Benchmark for rhombohedral perovskite CsGeI3

### Volume
| source | value | notes |
|---|---|---|
| experiment | 42.79 Å³/atom | 293 K, diffraction |
| GGA-PBE | 45.77 Å³/atom | calculated |
| revPBE+D3 | 42.33 Å³/atom | calculated |
| PBE0 | 45.19 Å³/atom | calculated |
| PET-OMAD-S (machine-learned potential) | 40.66 Å³/atom | calculated |
| AM05 | 43.55 Å³/atom | calculated |
| GGA-PBEsol | 40.01 Å³/atom | calculated |
| r2SCAN meta-GGA | 44.56 Å³/atom | calculated |
| DFT-LDA | 38.99 Å³/atom | calculated |
| HSE06 hybrid DFT | 44.99 Å³/atom | calculated |
| B3PW91 | 46.51 Å³/atom | calculated |
| HSEsol | 41.54 Å³/atom | calculated |
| vdW-DF2 | 48.74 Å³/atom | calculated |
| SCAN | 41.52 Å³/atom | calculated |
| vdW-DF-cx | 41.05 Å³/atom | calculated |

### Band gap
| source | value | notes |
|---|---|---|
| experiment | 1.6 eV | - |
| experiment | 1.51 eV | 20 K, band-edge photoluminescence peak |
| DFT-LDA | 0.42 eV | calculated |
| evGW0 | 1.38 eV | calculated |
| r2SCAN meta-GGA | 1.14 eV | calculated |
| GGA-PBE | 1.01 eV | calculated |
| HSE06@PBE | 1.30 eV | calculated |
| G0W0 from r2SCAN, plus r2SCAN's shift by spin-orbit coupling, on the r2SCAN+rVV10 structure | 1.33 eV | calculated |
| HSE06 hybrid DFT | 1.11 eV | calculated |
| an optimally tuned hybrid with spin-orbit coupling, on the r2SCAN+rVV10 structure | 1.27 eV | calculated |
| G0W0 from HSE06, on the r2SCAN+rVV10 structure | 1.52 eV | calculated |
| GW (G0W0 from r2SCAN) | 1.43 eV | calculated |
| HSE06 with spin-orbit coupling, on the r2SCAN+rVV10 structure | 0.96 eV | calculated |
| PBE0 | 1.56 eV | calculated |
| G0W0 from r2SCAN, on the r2SCAN+rVV10 structure | 1.43 eV | calculated |
| rSCAN | 0.46 eV | calculated |

### Lattice constant c
| source | value | notes |
|---|---|---|
| experiment | 10.61 Å | 293 K, diffraction |
| r2SCAN meta-GGA | 10.83 Å | calculated |
| LAK | 11.29 Å | calculated |
| GGA-PBEsol | 10.18 Å | calculated |
| vdW-DF-cx | 10.35 Å | calculated |
| HSE06 hybrid DFT | 10.89 Å | calculated |
| PBE0 | 10.92 Å | calculated |
| PBE+D3 | 10.44 Å | calculated |
| rVV10 | 10.58 Å | calculated |
| r2SCAN+D3 | 10.61 Å | calculated |
| DFT-LDA | 10.05 Å | calculated |
| optB88-vdW | 10.58 Å | calculated |
| GGA-PBE | 10.94 Å | calculated |
| r2SCANh | 10.85 Å | calculated |
| r2SCAN+rVV10 | 10.51 Å | calculated |